First-principles data

According to PW91, a two-dimensional crystal of ordered W0.5Mo0.5Se2 (biaxially strained in plane by +4%) has a calculated VBM–CBM gap of 0.98 eV.
At the PBEsol level, ordered In0.25Ga0.75P (No. 115) (same cell size and shape as InGa3As4) shows a G_VRH of 40.78 GPa, a Young's modulus (Voigt–Reuss–Hill average) of 93.73 GPa, a C11 of 103.4 GPa, a C12 of 5.51 GPa and a C13 of 23.95 GPa.
At the PBEsol level, ordered MgS0.5Se0.5 (No. 115) (remark: without LO-TO splitting) shows an ω_max(Γ) of 324 cm^-1.
At the r²SCAN level, Y2ScNbO7 (Cm) (+2.4% biaxial strain in the (010) plane) shows a calculated VBM–CBM gap of 4.54 eV.
According to PBEsol, B1 indium(III) antimonide (remark: doubtful) has an average Fermi velocity of 10.27 10⁵ m/s.
According to MACE-MPA-0 (machine-learned potential), GeBi4Te7 (No. 164) (remark: doubtful: it includes the strain energy of another functional's geometry) has a ΔH_f of -0.25 eV atom⁻¹. Experiment gives it a formation enthalpy of -191 kJ/mol, or -0.165 eV/atom.
According to PBEsol, NbW2Mo2 (No. 42) ((001) plane strained biaxially by +0.75%) has a calculated VBM–CBM gap of 0.00 eV.
At the PBE level, Mn3Ga (Pm-3m) shows a DOS near E_F (about ±0.2 eV) of 1.375 states/eV per atom, an average Fermi velocity of 2.074 10⁵ m/s, a spin polarization P close to the Fermi level of 47.11 % and a highest spin moment of any atom of 1.496 Bohr magnetons. Experimentally, Mn3Ga (D0_22, I4/mmm) has an ordered moment of 3.29 μB (for Mn, 2b site, total magnitude, tilted 21 deg from c-axis, neutron diffraction).
According to PBE, Sr2ZrTiO6 (No. 123) has a calculated density of 5.074 g/cm³, a ⟨d_NN⟩ of 2.155 Å, a length of lattice vector a of 4.076 Å, a cell parameter along the c axis of 8.083 Å and a Sr-site bond length averaged over the 12 nearest neighbours of 2.875 Å.
According to PBEsol, shcherbinaite (vanadium(V) oxide) (under biaxial strain of -3.6% in the (001) plane, other dimensions fixed) has a strain energy per atom of 37.77 meV per atom and a mean in-plane stress σ_∥ (positive = tensile) of -13.51 GPa.
According to SevenNet-l3i5 (machine-learned potential), HgZnSeTe (No. 156) (same cell size and shape as CdZnSeTe) has a lowest optical phonon frequency at Γ (imaginary shown as negative) of 30.20 cm^-1.
According to rev-vdW-DF2, WMoS2Te2 (No. 156) (-0.8% strain applied along the [1-100] axis) has a mean atomic volume of 21.4 Å³ per atom.
At the PET-OMat-S (machine-learned potential) level, ordered In0.125Al0.875N (No. 156) shows a mean atomic volume of 11.3 Å³ per atom.
According to PBEsol, MoCo2Ni (No. 25) has a DOS near E_F (about ±0.2 eV) of 1.214 states/eV per atom, an average Fermi velocity of 2.391 10⁵ m/s, a spin polarization P close to the Fermi level of -22.58 % and a highest spin moment of any atom of 1.296 Bohr magnetons.
According to PBE, TiCrS3 (No. 161) has a mean atomic volume of 17.1 Å³ per atom.
According to PBEsol, ordered HgS0.5Se0.5 (No. 8) ((010) plane strained biaxially by +2.4%) has a calculated VBM–CBM gap of 0.00 eV.
According to GW (G0W0@PBE), stishovite (silicon dioxide) (No. 136) (+1.5% [110]/[001] shear strain) has a calculated minimum vertical band gap of 7.851 eV. In experiments on unstrained SiO2 (P42/mnm), the optical gap is 8.75 eV (single crystal, 290 K, optical absorption threshold).
At the CHGNet 0.3.0 (machine-learned potential) level, Ag3CuCo2Sn2 (Amm2) (+1.5% uniaxial strain along [100]) shows a mean atomic volume of 16.7 Å³ per atom.
According to r²SCAN, GeSi3O8 (P3) (at 1.5 GPa) has an orientationally averaged effective hole mass (harmonic average) of 1.915 m_e.
According to PET-OMat-S (machine-learned potential), Ba2MnHgS4 (P4/mmm) (+4.5% shear strain between [100] and [001]) has a strain energy per atom of 0.098 meV per atom and a σ_shear of 0.151 GPa.
At the PBE level, ZrSi2CGe2 (No. 44) shows a lowest optical phonon frequency at Γ (imaginary shown as negative) of 43.59 cm^-1.
At the LDA level, titanium(IV) sulfide (No. 164) ((0001) plane strained biaxially by -1.5%) shows a DOS near E_F (about ±0.2 eV) of 0.231 states/eV per atom, an average Fermi velocity of 4.173 10⁵ m/s, a strain energy per atom of 4.805 meV per atom and a mean in-plane stress σ_∥ (positive = tensile) of -2.904 GPa.
At the HSE06 level, Ti2N2O (No. 36) shows a calculated VBM–CBM gap of 3.17 eV.
According to MACE-MPA-0 (machine-learned potential), MnFe2Ni3 (P2/m) (+2% biaxial strain in the (001) plane) has a mean atomic volume of 11.9 Å³ per atom.